First-principles data

In the lab, PbO (P4/nmm) shows a volume of 19.63 Å³/atom (78 K, diffraction).
Q: What does rVV10 give for lead monoxide (PbO) in Pnma?
A: The cell volume per atom is 19 Å^3/atom.

Task: estimate the MACE-MPA-0+D3(BJ) (machine-learned potential) result for Sr2ScAgO4 in P4/mmm.
Answer: cell volume per atom 17 Å^3/atom

Task: estimate the DFT (PBEsol) result for Rh4TiAl5 in P4/mmm.
Answer: cell volume per atom 14 Å^3/atom

Q: What does optB88-vdW give for Ir4Bi4TeSe3 in R3?
A: The ΔHf is -0.1 eV atom⁻¹.

Task: estimate the HSE06 hybrid DFT result for NbRuSi in P-6m2.
Answer: near-Fermi-level density of states (DOS, window half-width ≈ 0.2 eV) 0.373 states/eV per atom, mean Fermi velocity ⟨vF⟩ 7.183 10⁵ m/s, arithmetic mean of the Voigt and Reuss shear moduli 100.7 GPa, Young's modulus E in the Hill approximation 266.1 GPa, C11 438.1 GPa and C12 253.1 GPa

Task: estimate the PET-OMAD-S (machine-learned potential) result for BaBe2PAs in I4mm.
Answer: C44 37.17 GPa, VRH Poisson's ratio 0.270, isotropic aggregate VP 4.756 km s⁻¹, aggregate shear-wave velocity VS 2.671 km s⁻¹ and Debye temperature ΘD from the average sound velocity 335.3 K

Task: estimate the DFT (PBEsol) result for MgCoSb in F-43m.
Answer: near-Fermi-level density of states (DOS, window half-width ≈ 0.4 eV) 0.876 states/eV per atom

Task: estimate the revTPSS result for WPdPt in Cmcm (+3.6% biaxial strain in the (100) plane).
Answer: near-Fermi-level density of states (DOS, window half-width ≈ 0.2 eV) 0.656 states/eV per atom

Q: What does HSE06 hybrid DFT give for Sr3Ga2SnGe in Imm2?
A: The bulk modulus B is 41 GPa.

Q: What does r2SCAN meta-GGA give for W4AlGe in I422 (on the lattice of Ta4AlGe)?
A: The mean NN distance is 2.626 angstrom and the average of the 15 shortest interatomic distances from the W site is 3.067 angstrom.

Q: What does DFT-LDA give for In2SnTe in I-42d?
A: The frequency of the lowest Γ-point optical mode (negative values denote imaginary frequencies) is 34.30 cm^-1.

Task: estimate the r2SCAN meta-GGA result for BaPdAs2 in Cmcm.
Answer: frequency of the lowest Γ-point optical mode (negative values denote imaginary frequencies) 41.93 cm^-1

Task: estimate the r²SCAN+rVV10 result for Hf4S5Se3 in Pm.
Answer: cell volume per atom 24 Å^3/atom

Task: estimate the PET-MAD-S 1.6 (machine-learned potential) result for Ag2Cu3In in P-62m.
Answer: bulk modulus B 104 GPa

Task: estimate the HSE06 hybrid DFT result for Rb2LiIrI4Br2 in C2/m.
Answer: calculated energy gap 2.7 eV

Task: estimate the HSEsol result for Ga2B2P3Sb in R3m.
Answer: calculated Eg^dir 1.301 eV

Task: estimate the r²SCAN+D3(BJ) result for SrCaHf2N4 in P4mm (+1.6% biaxial strain in the (001) plane).
Answer: cell volume per atom 16 Å^3/atom

Task: estimate the r2SCAN meta-GGA result for InBi in F-43m.
Answer: D_calc 6.973 g/cm³, mean NN distance 2.926 angstrom, a-axis lattice constant 6.757 angstrom and average distance from Bi to its 4 nearest neighbors 2.926 angstrom

Q: What does DFT-LDA give for Rb2HgGeSe4 in I-42m?
A: The calculated energy gap is 1.5 eV.

Q: What does DFT-LDA give for Ge2TeSe4S2 in C2 (-1% uniaxial strain along [010])?
A: The near-Fermi-level density of states (DOS, window half-width ≈ 0.2 eV) is 0.192 states/eV per atom, the strain energy per atom is 0.495 meV atom⁻¹ and the σ (uniaxial, tension positive) is -0.719 GPa.

Q: What does HISS give for Pt2B in Fm-3m?
A: The near-Fermi-level density of states (DOS, window half-width ≈ 0.2 eV) is 0.199 states/eV per atom and the mean Fermi velocity ⟨vF⟩ is 13.69 10⁵ m/s.

Task: estimate the PBEsol+SOC result for Pr2Co3CuB4 in C222 (remark: doubtful: the cell and its end members may not have kept one structure).
Answer: ΔE_mix vs. I4/mmm PrCo2B2 and I4/mmm PrCu2B2 48.60 meV atom⁻¹

Task: estimate the r²SCAN+SOC result for Au5Al3 in Cmmm.
Answer: near-Fermi-level density of states (DOS, window half-width ≈ 0.2 eV) 0.209 states/eV per atom

Q: What does HSE06 hybrid DFT give for TiPt4Al3 in P4/mmm?
A: The near-Fermi-level density of states (DOS, window half-width ≈ 0.2 eV) is 0.369 states/eV per atom.

Task: estimate the DFT (PBEsol) result for Mo2H in I41/amd (remark: without LO-TO splitting).
Answer: highest-frequency Γ mode without LO–TO splitting 1188 cm^-1

Task: estimate the DFT (PBEsol) result for ZrRhAl5 in P4/mmm (remark: without LO-TO splitting).
Answer: highest-frequency Γ mode without LO–TO splitting 363 cm^-1

Task: estimate the DFT (PBEsol) result for In2Ga2PAs3 in Fmm2.
Answer: ω_max(Γ) of the simulation cell 322.9 cm^-1

Task: estimate the HSE06 hybrid DFT result for Sc2CoIn in P4/mmm (-1.5% biaxial strain in the (100) plane).
Answer: cell volume per atom 19 Å^3/atom

Task: estimate the DFT (PBEsol) result for Li2Tl2STe3 in C2 (-0.5% biaxial strain in the (001) plane).
Answer: strain energy per atom 0.182 meV atom⁻¹ and mean in-plane stress σ∥ (positive = tensile) -0.192 GPa

Task: estimate the HSE06 hybrid DFT result for Ba10CaLa in I4/mmm (+2% biaxial strain in the (100) plane, other dimensions held).
Answer: near-Fermi-level density of states (DOS, window half-width ≈ 0.4 eV) 1.318 states/eV per atom, strain energy per atom 3.374 meV atom⁻¹ and mean in-plane stress σ∥ (positive = tensile) 0.410 GPa

Q: What does HSE06 hybrid DFT give for aluminium arsenate (AlAsO4) in I41/amd?
A: The electron effective mass m* is 0.35 m0.

Q: What does r2SCAN meta-GGA give for ZrAsP in P4/nmm?
A: The cell volume per atom is 18 Å^3/atom.